Computed values

At the DFT-PBEsol level, MgSc2Se (R-3m) shows a calculated energy gap of 0.00 eV. According to DFT (r2SCAN), Li3SbO4 (P2/c) has a volume of 9.4 Å^3/atom. Experiment gives Li3SbO4 (P2/c) a volume of 9.49 Å³/atom (293 K, diffraction). According to SCAN+rVV10, the SrCaNCl(11-20) surface (No. 160) (slab thickness = 3.7 Å) has a calculated minimum vertical band gap of 1.176 eV. At the r2SCAN+SOC level, the Hf5CuZn4(101) surface (No. 123) (slab thickness = 9.5 Å) shows an electronic density of states near the Fermi level (within about 0.2 eV) of 0.880 states/eV per atom. At the DFT-PBEsol level, a neutral V_Sn center (next to 3 Ge and 1 Si) in ordered Sn0.3125Ge0.375Si0.3125 (No. 156) (vs. pure elements, 64 atoms/cell) shows a defect formation enthalpy ΔHf of 1.90 eV. At the MS0 level, NiTa2O6 (P42/mnm) shows a maximum local spin moment of 1.705 Bohr magnetons. When it is measured, the ordered moment is 1.6 μB (for Ni, 1.5 K, neutron powder diffraction). At the EAM (force field) level, the W7Ag(010) surface (No. 65) (slab thickness = 8.9 Å) shows an E_surf of 2.29 J/m^2. According to DFT (r2SCAN), a Cd_Al center in BaBi2Al2O7 (No. 155) (Cd doping level: 25%) has a total magnetization of the cell of 1 Bohr magnetons and a maximum local spin moment of 0.358 Bohr magnetons. According to r2SCAN+D3(BJ), delta-GaSe (P63mc) has a volume of 24.5 Å^3/atom. In experiments on it, the volume is 24.41 Å³/atom (diffraction). At the hybrid DFT (HSE06) level, a neutral Tl_Ag center in PdAgTl2Cl6 (No. 225) (40 atoms/cell) shows an electronic density of states near the Fermi level (within about 0.4 eV) of 0.213 states/eV per atom. At the DFT-PBEsol level, the LaRh2NiGa4(10-10) surface (No. 166) (slab thickness = 6.0 Å) shows a work function of 4.04 eV. According to DFT-PBEsol, the (010) surface of ZrCuGa (Pnma) (4.1 Å film) has a work function of 4.42 eV. At the HSEsol level, a Hf_La center in La2ZnTiO6 (No. 14) (1-in-8 replacement) shows a calculated widest DOS gap near the Fermi level EF of 3.006 eV, a calculated HOMO-LUMO energy gap ΔEHL of 1.647 eV, a total magnetization of the cell of 1 Bohr magnetons and a maximum local spin moment of 0.681 Bohr magnetons. Experimentally, undoped La2ZnTiO6 (P21/c) has a band gap of 3.9 eV (powder, diffuse reflectance). At the DFT-PBEsol level, a neutral Te_Ag center in Ag2HgSnTe4 (No. 121) (vs. pure elements, 32 atoms/cell) (remark: doubtful) shows a defect formation enthalpy ΔHf of 1.14 eV. At the PBEsol+D3(BJ) level, the (100) surface of Cs2TlSb (Imm2) (13.8 Å film) shows an E_vac − E_VBM of 2.18 eV. According to DFT (r2SCAN), a Sb_Te center (site 1 of 3) in Hg6SSe2Te3 (No. 1) (1-in-9 replacement) has a calculated HOMO-LUMO energy gap ΔEHL of 0.000 eV. At the DFT (r2SCAN) level, MgVO3 (Cmcm) shows a calculated HOMO-LUMO energy gap ΔEHL of 1.812 eV. According to MACE-MPA-0+D3(BJ) (machine-learned potential), ordered In0.5Ga0.5AlS2Se (No. 8) has a formation enthalpy of -0.82 eV/atom. According to DFT (r2SCAN), Zr3Ru2Si4 (No. 12) has a cell length a of 10.17 Å, a length of lattice vector b of 4.016 Å, a c-axis lattice parameter of 7.715 Å, a density of 6.606 g/cm3, a mean nearest-neighbour distance of 2.483 Å and a lattice parameter β (conventional cell) of 110.3 deg. At the EV93 level, an Ag_Zn center in hexagonal ZnSe (1-in-18 replacement) (remark: doubtful) shows a total magnetization of the cell of 0.250 Bohr magnetons and a maximum local spin moment of 0.039 Bohr magnetons. At the DFT-PBEsol level, a Zn_Hg center (next to 1 S, 1 Se and 2 Te) in ordered HgS0.25Se0.5Te0.25 (No. 1) (1-in-16 replacement) shows a calculated HOMO-LUMO energy gap ΔEHL of 0.000 eV. At the PET-OMat-S (machine-learned potential) level, Cu substituting for Pt in PtPdSn4 (P4/mmm) (1 in 4) shows a substitutional energy of 1.49 eV. According to DFT (r2SCAN), Ni2AuInSb (No. 156) has a cell length a of 4.246 Å and a c-axis lattice parameter of 5.440 Å. According to MS1, a nanosheet of Y2CI2 (No. 164) (1L nanosheet) has an E_vac − E_VBM of 5.23 eV. At the DFT-PBEsol level, the Fe6Co(11-20) surface (No. 148) (slab thickness = 10.5 Å) shows a work function of 4.45 eV. At the hybrid DFT (HSE06) level, a neutral Nb_In center in HfNbIn (No. 107) (vs. pure elements, 27 atoms/cell) (remark: doubtful: it includes the strain energy of another functional's geometry) shows a defect formation enthalpy ΔHf of -0.07 eV. According to vdW-DF-cx, Ge4Ga4Bi4SeS3 (P3m1) (remark: doubtful: it includes the strain energy of another functional's geometry) has a ΔH_mix relative to GeGaBiSe (P3m1) and GeGaBiS (P3m1) of -0.696 meV/atom. At the DFT (r2SCAN) level, In6PAs4Sb (No. 156) shows a cell length a of 4.348 Å and a c-axis lattice parameter of 21.34 Å. At the hybrid DFT (HSE06) level, In5BN3P3 (No. 156) shows an electronic density of states near the Fermi level (within about 0.4 eV) of 0.053 states/eV per atom, a G_VRH of 41.54 GPa, a polycrystalline Young's modulus (Hill) of 109.7 GPa, a C11 of 148.1 GPa, a C12 of 68.95 GPa and a C13 of 65.89 GPa. At the DFT (r2SCAN) level, YInN2 (No. 47) shows a formation enthalpy of -0.99 eV/atom. According to hybrid DFT (HSE06), the LaPd2Au(001) surface (No. 51) (slab thickness = 13.7 Å) has a calculated energy gap of 0.00 eV. At the hybrid DFT (HSE06) level, a neutral V_O center in BaSr2AlO (No. 47) (vs. pure elements, 30 atoms/cell) (remark: doubtful: it includes the strain energy of another functional's geometry) shows a defect formation enthalpy ΔHf of 6.03 eV.